{"formula": "TiO2", "case": "thin film exposing the (100) face, film thickness ~9 Å", "xc": "HSEsol", "calculated smallest direct gap [eV]": 3.926}
{"formula": "ZrO2", "case": "thin film exposing the (100) face, t ≈ 9 Å, outermost Zr atoms replaced with Ti", "xc": "WC", "calculated smallest direct gap [eV]": 1.704}
{"formula": "zinc-blende GaN", "sg": "F-43m", "case": "(110) surface, 11.3 Å film", "xc": "WC", "calculated smallest direct gap [eV]": 1.391, "experiment": "bulk GaN (zincblende, F-43m): band gap = 3.23 eV (298 K)"}
{"formula": "GeSiO4", "sg": "C2221", "case": "(110) surface, 10.2 Å film", "xc": "DFT (PBE)", "calculated smallest direct gap [eV]": 4.061}
{"formula": "ScVAs2Br2", "sg": "Pm, monoclinic", "case": "2D sheet, 2-layer-thick film", "xc": "DFT (LDA)", "calculated smallest direct gap [eV]": 0.527}
{"formula": "rhombohedral Sb", "sg": "R-3m", "case": "(11-20) surface, 6.6 Å film", "xc": "DFT (LDA)", "calculated smallest direct gap [eV]": 0.482}
{"formula": "ordered Ge0.25Si0.75", "sg": "Pmn2_1, orthorhombic", "case": "(010) surface, H-terminated 7.8 Å slab", "xc": "DFT (PBEsol)", "calculated smallest direct gap [eV]": 1.083}
{"formula": "SnBiSbTe4", "sg": "R3m, rhombohedral", "case": "2D sheet, layer number N = 1", "xc": "HSEsol", "calculated smallest direct gap [eV]": 1.068}
{"formula": "ordered NbAs0.5P0.5", "sg": "Imm2, orthorhombic", "case": "(010) surface, t_film = 3.4 Å", "xc": "rev-vdW-DF2", "remark": "doubtful: the gap is so narrow that the bands may be crossed or inverted", "calculated smallest direct gap [eV]": 0.076}
{"formula": "β-RuP4", "sg": "P-1", "xc": "DFT (LDA)", "calculated smallest direct gap [eV]": 1.303, "experiment": "band gap = 0.64 eV (h, triclinic, powder, 400 to 550 K, thermal gap, twice the resistivity activation energy, resistivity vs temperature)"}
{"formula": "ordered Mg0.25Cd0.5Zn0.25S", "sg": "P3m1, trigonal", "case": "(11-20) surface, t_film = 8.0 Å", "xc": "HSE06@PBE", "calculated smallest direct gap [eV]": 3.276}
{"formula": "FeSi-type RuSi", "xc": "DFT (PBE)", "calculated smallest direct gap [eV]": 0.327, "experiment": "band gap = 0.31 eV (activated resistivity)"}